First-principles data

HfPo (P6_3/mmc), (11-20) face, 9.3 Å thick film / PBEsol / surface energy per unit area 0.84 J/m2
ordered Ta1.5Nb1.5Pt (R32), (10-10) face, 4.2 Å thick film / HSE06 / work function 3.89 eV
ordered Pt2Al1.5In1.5 (Cm) / HISS (remark: doubtful: it includes the strain energy of another functional's geometry) / energy of mixing ΔE_mix (reference states: Pt2In3 and Pt2Al3, both in space group P-3m1) 30.62 meV/atom
Ca3CrN3 (Cmcm) / PET-OMat-S (machine-learned potential) / V/N 15.6 Å³ per atom [expt.: volume = 15.72 Å³/atom (diffraction)]